Calculated properties

When V3LiO8 (P2_1/m, monoclinic) is calculated with PBE+U, the unit-cell parameter a is 6.866 Å, the unit cell dimension b is 3.588 Å, the c-axis length is 11.909 Å and the beta is 104.90 degrees.

We ran r²SCAN+rVV10 on wolframite-type MnMoO4 (P2/c) and found that its cell volume per atom is 11 Å³/atom. In the lab, MnMoO4 (C2/m) shows a volume of 14.23 Å³/atom (diffraction).